| Compound | Symmetry | System | lab value | Theory | Remark | net magnetic moment μ [Bohr magnetons per atom] |
|---|---|---|---|---|---|---|
| FeNa2O4 | Cmcm, No. 63 | - | - | GGA-PBEsol | - | 0.3 |
| Co3Fe | Pm-3m, No. 221 | - | - | GGA-PBEsol | doubtful | 1.9 |
| BiFeCu | P4/nmm, No. 129 | [001] axis strained uniaxially by -0.8% | - | GGA-PBEsol | - | 0.8 |
| USSe | Pnma | +0.5% uniaxial strain along [100] | unstrained USSe (Pnma): saturation moment per atom = 0.5 μB (magnetisation) | rVV10 | - | 0.7 |
| Fe15Mn | Pm-3m, No. 221 | - | - | OFR2 | - | 2.1 |
| CoCrCaC2 | I-4m2, No. 119 | spin spiral with a rotation angle of 120° | - | GGA-PBEsol | - | 0.0 |
| Hf2TiIrO8 | C2/m | -4.5% biaxial strain in the (001) plane | - | GGA-PBEsol | - | 0.1 |
| Ir3CuRh4Mn4Si4 | P-43m, No. 215 | - | - | HSE | - | 1.2 |
| Mn2BaPSb | I4mm, No. 107 | - | - | GGA-PBEsol | - | 0.7 |
| CsCl-type CoSi | Pm-3m, No. 221 | AFM stacking of FM (001) layers | - | MN15-L | - | 0.0 |
| Co5Zr | F-43m, No. 216 | - | - | r²SCAN | - | 1.3 |
| AlB2-type MnB2 | - | [1-100]–[0001] shear strain: +3.38% | unstrained MnB2 (AlB2 type, P6/mmm): saturation moment per atom = 0.0833 μB (bulk magnetic measurements) | r²SCAN | - | 0.0 |